DFT results

Calculations on CdS2Sn (space group P4/mmm, No. 123) with PBEsol yield a density of states within about 0.2 eV of the Fermi level of 0.189 states/eV per atom.

Calculations on O3TiY (space group P3m1, No. 156) (under an applied pressure of 20 GPa) with LAK yield a computed band gap of 0.00 eV. In experiments on O3TiY (orthorhombic perovskite, Pnma) at ambient pressure, the band gap is 1.0 eV (Mott gap).

Calculations on Se4TaTi (space group Cmmm, No. 65) with revPBE yield a density of states within about 0.2 eV of the Fermi level of 0.509 states/eV per atom.

Calculations on Hf5CuSn3 (space group P63/mcm) (+2% biaxial strain in the (0001) plane) with WC yield a density of states within about 0.4 eV of the Fermi level of 0.720 states/eV per atom.

Calculations on a two-dimensional crystal of Se4Y3 with PET-MAD-S 1.6 (machine-learned potential) yield a formation energy of -2.08 eV/atom.

Calculations on As2Bi3GaIn4 (space group I-4m2, No. 119) (same cell size and shape as In4GaAs2Sb3) with PBE yield a mean distance to the nearest neighbour of 2.733 Å and a mean distance from the Bi site to its 4 nearest neighbours of 2.866 Å.

Calculations on CdIn2O6Si (space group P4/mmm, No. 123) with PBE yield a lattice constant c of 7.873 Å, a density of 6.319 g/cm³ and a mean distance to the nearest neighbour of 2.028 Å.

With GW (G0W0 from PBE), we obtain for GeS (space group R3m) (+1.5% biaxial strain in the (0001) plane) (remark: doubtful: the step to a band edge, which was taken from another method's bands, may not hold here) a computed band gap of 0.20 eV. In experiments on unstrained GeS (Pnma), the band gap is 1.8 eV (300 K).

With PBEsol, we obtain for O4TeZn (space group F-43m, No. 216) a volume of 26.3 Å³/atom.

Calculations on O8TiV2Zr (space group Cm, No. 8) with PBE yield a largest spin moment on one atom of 0.923 μB.

With PBEsol, we obtain for In2N5Sc3 (space group I4/mmm, No. 139) ((001)-plane biaxial strain: +3%) a strain normal to the (001) plane of -2.175 %.

Calculations on a sheet of Ga2TeSe with LDA (remark: doubtful) yield an electron affinity of 4.48 eV.

Calculations on Ga2Hf6W (space group P-62m, No. 189) with PBEsol yield a density of 13.15 g/cm³, a mean distance to the nearest neighbour of 2.785 Å, a lattice constant a of 7.448 Å, a lattice constant c of 3.665 Å and a mean distance from the W site to its 6 nearest neighbours of 2.679 Å.

Calculations on Ge3N8Si3 (space group C2, No. 5) ((010)-plane biaxial strain: +2.4%) with PBE yield a lattice constant a of 9.661 Å, a lattice constant b of 6.523 Å, a lattice constant c of 6.779 Å, a density of 4.510 g/cm³, a mean distance to the nearest neighbour of 1.785 Å and a shortest distance from Ge to its first shell of neighbours of 1.857 Å.

Calculations on Au2Ga (space group I4/mmm, No. 139) with PBEsol yield a density of states within about 0.2 eV of the Fermi level of 0.294 states/eV per atom, a mean Fermi velocity of 10.36 10⁵ m/s, a shear modulus (Hill average) of 9.26 GPa, a Young's modulus (Hill average) of 27.14 GPa, an elastic constant C11 of 134.3 GPa and an elastic constant C12 of 126.6 GPa.

With PBE+D3(BJ), we obtain for S3SeW2 (space group Cm, No. 8) a formation energy of -0.86 eV/atom.

With PBE, we obtain for BN5Sc4 (space group R-3m, No. 166) a volume of 10.3 Å³/atom.

With PBEsol, we obtain for Co2Mn2N (space group Cmmm, No. 65) a formation energy of -0.18 eV/atom.

With PBEsol, we obtain for Al2GaIn3N6 (space group P3m1, No. 156) (+0.75% [1-100] uniaxial strain) a mean transverse strain of -0.203 %.

Calculations on F2FeO2Sb (space group C2/c, No. 15) ((100)-plane biaxial strain: +1%) with r2SCAN yield a lattice constant a of 11.82 Å, a lattice constant b of 5.027 Å, a lattice constant c of 5.545 Å, a density of 5.137 g/cm³, a mean distance to the nearest neighbour of 1.966 Å and a shortest distance from F to its first shell of neighbours of 1.984 Å. Measurements on F2FeO2Sb (C2/c) find a = 11.913, b = 4.96, c = 5.5 Å (single crystal, 293 K, single-crystal X-ray diffraction, on the paper's own axes).

With SCAN, we obtain for AgF6K2Mn (space group Fm-3m, No. 225) a density of states within about 0.2 eV of the Fermi level of 0.194 states/eV per atom, a spin polarisation near the Fermi level of 100 % and a largest spin moment on one atom of 3.889 μB.

With PBE, we obtain for Al3CuS3Te2 (space group P-62m) (on the lattice of Sc3CuS3Te2) a mean distance to the nearest neighbour of 2.442 Å and a mean distance from the Al site to its 2 nearest neighbours of 2.372 Å.

Calculations on a two-dimensional crystal of GaInS2 (same cell size and shape as InGaSe2) with r2SCAN+rVV10 yield a mean electron effective mass of 0.22 m_e.

Calculations on MoS2Se2W (space group P-6m2, No. 187) (uniaxially strained by +1.5% along [1-100], zero transverse strain) with GFN1-xTB (tight binding) yield a hole mass (harmonic mean over directions) of 1.027 m_e, an energy relative to the unstrained cell of 2.043 meV/atom and a uniaxial stress, positive in tension of 2.355 GPa.

With PET-MAD-S 1.6 (machine-learned potential), we obtain for Cl2F2HgK2 (space group I4/mmm, No. 139) (remark: without LO-TO splitting) a highest zone-center phonon frequency of 418 cm-1.

Calculations on BMnN2 (space group P-6m2, No. 187) with rVV10 yield a volume of 12.7 Å³/atom.

With rSCAN, we obtain for CMoSiW (space group P3m1, No. 156) a density of states within about 0.2 eV of the Fermi level of 0.315 states/eV per atom and a mean Fermi velocity of 4.624 10⁵ m/s.

With PBE, we obtain for FeSb2 (space group Pnnm, No. 58) (remark: doubtful) a density of states within about 0.2 eV of the Fermi level of 0.528 states/eV per atom.

Calculations on Au (space group Fm-3m) with revTPSS yield a density of states within about 0.2 eV of the Fermi level of 0.278 states/eV per atom, a mean Fermi velocity of 13.59 10⁵ m/s, a shear modulus (Hill average) of 30.17 GPa, a Young's modulus (Hill average) of 85.69 GPa, an elastic constant C11 of 200.6 GPa and an elastic constant C12 of 168.2 GPa. Measurements on Au (Fm-3m) find a shear modulus of 27 GPa (fcc), a Young's modulus of 77 GPa (293 K), a C11 of 186 GPa (fcc) and a C12 of 162.98 GPa (single crystal, 296.5 K).

Calculations on stannite Cu2GeHgS4 ((001)-plane biaxial strain: +2%) with r2SCAN yield an energy relative to the unstrained cell of 3.855 meV/atom and a mean in-plane stress, positive in tension of 1.590 GPa.

With PBEsol, we obtain for Co3Fe (space group C2/m, No. 12) ((001)-plane biaxial strain: +1.2%) (remark: doubtful) an energy relative to the unstrained cell of 2.869 meV/atom.

Calculations on Nb2P3Ta (space group Cm, No. 8) (Cm atomic arrangement with 42% mixed pairs) with PET-OMat-S (machine-learned potential) yield a volume of 16.1 Å³/atom.